{"formula": "In2Te2BrI", "sg": "Cm", "xc": "r2SCAN", "theoretical band gap [eV]": 1.6}
{"formula": "ScClIBr", "sg": "C2", "xc": "HSE06+D3", "theoretical band gap [eV]": 3.6}
{"formula": "Cs4TlI4Cl", "sg": "I4", "case": "uniaxial strain ∥ [100]: +1.6%, transverse dimensions constant", "xc": "HSE06", "theoretical band gap [eV]": 4.7}
{"formula": "ZnHgS2", "sg": "Pmn2_1", "case": "under biaxial strain of -1.5% in the (001) plane", "xc": "HSE06", "theoretical band gap [eV]": 1.5}
{"formula": "SrGa4S7", "sg": "C2/c", "xc": "r2SCAN", "theoretical band gap [eV]": 2.3}
{"formula": "wurtzite ZnSe", "sg": "P6_3mc", "case": "uniaxial [1-100] strain of +1%", "experiment": "unstrained ZnSe (P63mc): band gap = 2.79 eV (single crystal, 295 K, photoconductivity maximum)", "xc": "HSEsol", "theoretical band gap [eV]": 2.3}
{"formula": "Mg4HgS2Se3", "sg": "R3m", "case": "+2.4% shear, axes [11-20] and [0001]", "xc": "HSE06", "theoretical band gap [eV]": 1.7}
{"formula": "NaCuC2", "sg": "P4/mmm", "xc": "LDA", "theoretical band gap [eV]": 0.7}
{"formula": "LiKSO4", "sg": "I-4", "case": "on the lattice of LiAgSO4", "xc": "DD-RSH-CAM", "theoretical band gap [eV]": 11.3}
{"formula": "In2Te", "sg": "C2/m", "case": "-4.5% biaxial strain in the (001) plane, other dimensions held", "xc": "r2SCAN", "theoretical band gap [eV]": 0.0}
{"formula": "Cu2GeSeTe2", "sg": "Cmc21", "xc": "r²SCAN+rVV10", "theoretical band gap [eV]": 0.0}
{"formula": "AgMgRhH6", "sg": "F-43m", "xc": "HSE06", "theoretical band gap [eV]": 3.1}
{"formula": "wurtzite MgSe", "sg": "P6_3mc", "case": "under biaxial strain of -2.4% in the (10-10) plane", "experiment": "unstrained MgSe (zincblende, F-43m): band gap = 4.0 eV", "xc": "evGW0@PBEsol", "theoretical band gap [eV]": 4.3}
{"formula": "Y2S3", "sg": "P-3m1", "experiment": "Y2S3 (monoclinic, P21/m): band gap = 2.58 eV", "xc": "PBEsol", "theoretical band gap [eV]": 1.6}
{"formula": "Ag3SeF", "sg": "R3", "case": "constrained to the Ag3SF lattice", "xc": "DD-r²SCANH", "theoretical band gap [eV]": 1.4}
{"formula": "SnGeSi", "sg": "Cm", "xc": "r2SCAN", "theoretical band gap [eV]": 0.3}
{"formula": "CdLa2VO6", "sg": "R-3", "xc": "r2SCAN", "theoretical band gap [eV]": 0.7}
{"formula": "YMn2Pb2", "sg": "I4/mmm", "xc": "HSE06", "remark": "not the ground state", "theoretical band gap [eV]": 0.0}
{"formula": "HfTiAl2", "sg": "P4/mmm", "case": "+1.5% shear, axes [001] and [110]", "xc": "MS-PBEl", "theoretical band gap [eV]": 0.0}
{"formula": "LaYCN2O2", "sg": "P3m1", "xc": "DD-r²SCANH", "theoretical band gap [eV]": 5.9}
{"formula": "TiIrZnAl", "sg": "F-43m", "xc": "GW (G0W0 from r²SCAN)", "theoretical band gap [eV]": 0.6}
{"formula": "AuBrCl", "sg": "P2_1/m", "xc": "HSE06+D3(BJ)", "theoretical band gap [eV]": 0.0}
{"formula": "In2AlNSb2", "sg": "P3m1", "case": "under 2 GPa pressure", "xc": "HSE12s", "theoretical band gap [eV]": 0.0}
{"formula": "LaInSe2", "sg": "R3m", "case": "on the lattice of YInSe2", "xc": "r²SCAN+rVV10+SOC", "theoretical band gap [eV]": 0.4}
{"formula": "AlBNP", "sg": "Pmc21", "xc": "PBE0", "theoretical band gap [eV]": 2.3}
{"formula": "K6B2AsP3", "sg": "P1", "xc": "HSE06", "theoretical band gap [eV]": 2.3}
{"formula": "Hf5BN4", "sg": "I4/m", "case": "under 3 GPa pressure", "xc": "r²SCAN+rVV10+SOC", "theoretical band gap [eV]": 0.0}
{"formula": "FrRbK2OCl2", "sg": "I4mm", "xc": "HSE06", "theoretical band gap [eV]": 2.2}
{"formula": "bismuthinite (Bi2S3)", "sg": "Pnma", "case": "uniaxial [001] strain of -0.8%", "experiment": "unstrained Bi2S3 (orthorhombic, Pnma): band gap = 1.3 eV", "xc": "DD-RSH-CAM+SOC", "theoretical band gap [eV]": 1.4}
{"formula": "Bi4SOSe2Cl4", "sg": "Cm", "case": "uniaxial strain ∥ [001]: +4.5%, transverse dimensions constant", "xc": "r²SCAN+D3(BJ)", "theoretical band gap [eV]": 1.8}
{"formula": "GeScSbSe", "sg": "P3m1", "xc": "LDA", "theoretical band gap [eV]": 0.2}
{"formula": "Li2RaGeSe4", "sg": "I-42m", "case": "+0.8% biaxial strain in the (001) plane", "xc": "HSE06", "theoretical band gap [eV]": 2.4}